{"formula": "Sn₂VSe₄Te₂", "sg": "C2/m, #12", "xc": "rVV10", "remark": "not the ground state", "bulk elastic modulus [GPa]": 39}
{"formula": "ordered SnS₀.₂₅Se₀.₂₅Te₀.₅", "sg": "R3̄m, #166", "case": "1.5 GPa", "xc": "LDA", "atomic volume [Å3/atom]": 27}
{"formula": "ordered In₀.₅Ga₀.₅Y₂Sb₃", "sg": "Cm, #8", "xc": "r2SCAN+SOC", "formation energy [eV atom⁻¹]": -0.7}
{"formula": "monoclinic NbAlO₄", "xc": "HSE06", "theoretical minimum direct energy gap [eV]": 5.372}
{"formula": "CaCs₂I₄", "sg": "I4/mmm, #139", "xc": "PBEsol", "elastic stiffness c13 [GPa]": 6.11, "elastic stiffness c33 [GPa]": 25.01, "elastic stiffness c44 [GPa]": 2.53, "Poisson's ratio (Voigt–Reuss–Hill average)": 0.321, "aggregate compressional wave velocity VP [km/s]": 2.223, "transverse elastic wave velocity in the polycrystal [km/s]": 1.141}
{"formula": "Ag₅Pd", "sg": "Cmmm, #65", "case": "(100) plane strained biaxially by +1.6%", "xc": "MS-B86bl", "electronic density of states near the Fermi level (within about 0.2 eV) [states/eV per atom]": 0.280}
{"formula": "AuScSr₂O₆", "sg": "Fm3̄m, #225", "xc": "MACE-MPA-0 (machine-learned potential)", "remark": "without LO-TO splitting", "highest phonon wavenumber at q = 0 (without LO–TO splitting) [cm^-1]": 700}
{"formula": "WTa₂O₈", "sg": "Cm, #8", "xc": "PBEsol", "atomic volume [Å3/atom]": 14}
{"formula": "Si₃Te₄", "sg": "R3̄m, #166", "xc": "rVV10", "atomic volume [Å3/atom]": 27}
{"formula": "CrSrF₆", "sg": "P312, #149", "xc": "PBEsol+U", "Debye temperature from elastic constants [K]": 258.5}
{"formula": "ZrNa₂O₃", "sg": "C2/c, #15", "case": "in the Na₂TiO₃ lattice", "xc": "PBEsol", "remark": "without LO-TO splitting", "highest phonon wavenumber at q = 0 (without LO–TO splitting) [cm^-1]": 759}
{"formula": "Nb₄N₅", "sg": "I4/m, #87", "case": "(001) biaxial strain, ε∥ = +1.6%, ε⊥ = 0", "xc": "PBEsol", "electronic density of states near the Fermi level (within about 0.2 eV) [states/eV per atom]": 0.234, "strain-induced change in total energy [meV per atom]": 11.62, "mean in-plane stress σ∥ (positive = tensile) [GPa]": 10.01}
{"formula": "LaMgAsO", "sg": "P4/nmm", "xc": "PBEsol", "remark": "doubtful", "mean electronic dielectric constant ε∞": 8.498, "static refractive index n(0) averaged over directions": 2.915}
{"formula": "InZnAgS₃", "sg": "Cm, #8", "xc": "PET-OMAD-S (machine-learned potential)", "bulk elastic modulus [GPa]": 65}
{"formula": "Zn₃PtMg₃Ge₂", "sg": "P6̄2m, #189", "xc": "PET-OMAD-S (machine-learned potential)", "bulk elastic modulus [GPa]": 80}
{"formula": "TaNb2V3Mn6", "sg": "Cmmm", "xc": "PBEsol", "remark": "doubtful: it relaxed to a cell whose proportions differ from the given one's by over 8%", "atomic volume [Å3/atom]": 13}
{"formula": "Ag₂Ba", "sg": "P6/mmm, #191", "xc": "SevenNet-0 (machine-learned potential)", "atomic volume [Å3/atom]": 31, "measured": "Ag2Ba (Imma): volume = 28.16 Å³/atom (diffraction)"}
{"formula": "Al₂Ir₃Ta", "sg": "P4/mmm, #123", "xc": "r2SCAN", "theoretical bandgap [eV]": 0.0}
{"formula": "Mg3Al2Se6", "sg": "R3", "xc": "PBEsol", "mean electronic dielectric constant ε∞": 5.261, "static refractive index n(0) averaged over directions": 2.294, "Δn (ne − no)": 0.022}
{"formula": "HgZn₂O₃", "sg": "R3̄m, #166", "xc": "r2SCAN", "remark": "without LO-TO splitting", "highest phonon wavenumber at q = 0 (without LO–TO splitting) [cm^-1]": 673}
{"formula": "Ti2AlC", "sg": "R3m", "xc": "HSE06", "remark": "without LO-TO splitting", "highest phonon wavenumber at q = 0 (without LO–TO splitting) [cm^-1]": 672}
{"formula": "B₂Al₂NAs₂P", "sg": "P1, #1", "xc": "PET-OMat-S (machine-learned potential)", "shear modulus (VRH average) [GPa]": 77.31, "polycrystalline Young's modulus (Hill) [GPa]": 191.2, "frequency of the highest optical mode at Γ in the computed cell [cm^-1]": 794.5, "E_mix (ref. B₂Al₂NP₃ and B₂Al₂NAs₃, both C2) [meV per atom]": -5.519, "Poisson's ratio (Voigt–Reuss–Hill average)": 0.237, "aggregate compressional wave velocity VP [km/s]": 7.604}
{"formula": "La4S2TeSeH4", "sg": "C2/m", "xc": "r2SCAN", "theoretical bandgap [eV]": 2.3}
{"formula": "Sn₂HfS₅Se", "sg": "Cm, #8", "xc": "r2SCAN+D3(BJ)", "formation energy [eV atom⁻¹]": -0.9}